DFT results

DFT (PBEsol) run on B19 WIr, -2.25% biaxial strain in the (010) plane, other dimensions held finished: theoretical Eg = 0.00 eV
DD-RSH-CAM run on Ca1 I2 (R3̄m, No. 166) finished: theoretical Eg = 6.07 eV [experiment: Ca1 I2 (P-3m1): band gap 6.0 eV]
WC run on InAlGa2P2Bi2 (Amm2) finished: theoretical Eg = 0.00 eV
r2SCAN+SOC run on Mg1 Sn2 Te4 Zn1 (C2/m, No. 12) finished: theoretical Eg = 0.00 eV
hybrid DFT (HSE06) run on Au1 Mg4 Pd2 Rh1 (R3̄m, No. 166), +2% uniaxial strain along [0001] finished: theoretical Eg = 0.00 eV
optB88-vdW run on VTa2Nb2 (C2/m) finished: theoretical Eg = 0.00 eV
DFT (r2SCAN) run on Sn4S3Se (P4/mmm) finished: theoretical Eg = 0.00 eV [experiment: SnS0.75Se0.25 (alloy, orthorhombic, Pnma): smallest direct gap 1.2 eV (film, UV-Vis transmission)]
PBEsol+DMFT run on TiPtPdZn (I-4m2), on the lattice of ScPtPdZn finished: theoretical Eg = 0.00 eV
DFT-LDA run on N2 P1 S1 Ti4 (P6̄m2, No. 187) finished: theoretical Eg = 0.00 eV
r2SCANh run on Al3 Ga1 N3 P1 (Amm2, No. 38), -1.5% uniaxial strain along [010], other dimensions held finished: theoretical Eg = 0.57 eV
hybrid DFT (HSE06) run on Al2 In1 O6 Sc1 (P3̄m1, No. 164), at 4 GPa finished: theoretical Eg = 4.86 eV
hybrid DFT (HSE06) run on Al3 In1 N3 P1 (Amm2, No. 38), on the lattice of GaAl3N3P finished: theoretical Eg = 0.00 eV
hybrid DFT (HSE06) run on Al1 Cd1 Cr1 F6 (P312, No. 149) (remark: doubtful: two programs disagree under PBEsol) finished: theoretical Eg = 3.40 eV
DSH run on α-MgCl₂ finished: theoretical Eg = 9.02 eV [experiment: band gap 9.2 eV]
HISS run on Se1 Te2 (P6₃mc, No. 186), at 3 GPa finished: theoretical Eg = 0.66 eV
WC run on TiMoGe (Pmm2), on the lattice of TiNbGe finished: theoretical Eg = 0.00 eV
HLE17 run on Cd1 Hg2 S2 Se1 (C2, No. 5) finished: theoretical Eg = 1.35 eV
hybrid DFT (HSE06) run on CuGaSeTe (I212121) finished: theoretical Eg = 1.22 eV [experiment: CuGaSeTe (I-42d): band gap 1.5 eV (film, optical transmittance and reflectance)]
DD-r2SCANH run on Na2ScO6Cl (R-3) finished: theoretical Eg = 4.21 eV
hybrid DFT (HSE06) run on Br4 K2 Na1 Rb1 (P2/m, No. 10), -1.5% biaxial strain in the (001) plane finished: theoretical Eg = 5.34 eV
GW (G₀W₀@r2SCAN) run on Cd5 Te6 Zn1 (P31m, No. 157) finished: theoretical Eg = 1.76 eV
hybrid DFT (HSE06) run on Ga2 In1 N4 Sc1 (C2/m, No. 12) finished: theoretical Eg = 2.75 eV
hybrid DFT (HSE06) run on Cl1 F1 Rb2 (R3̄m, No. 166), on the lattice of Cs2FCl finished: theoretical Eg = 5.71 eV
hybrid DFT (HSE06) run on Zr2Pd4ZnAl (P-3m1) finished: theoretical Eg = 0.00 eV